Sr2(VO)3(SeO3)5 (Pnma, no. 62); HSE06; calculated band gap E_g 4.07 eV
KAg2PS4 (I-42m), on the r2SCAN structure; PBEsol-1/2; calculated band gap E_g 2.48 eV; vs experiment: band gap = 2.92 eV (powder, optical absorption edge)
pyrite-type NiS2; r²SCAN+rVV10; calculated band gap E_g 0.51 eV; vs experiment: band gap = 0.27 eV
La2O2Te (I4/mmm); B3LYP; calculated band gap E_g 3.21 eV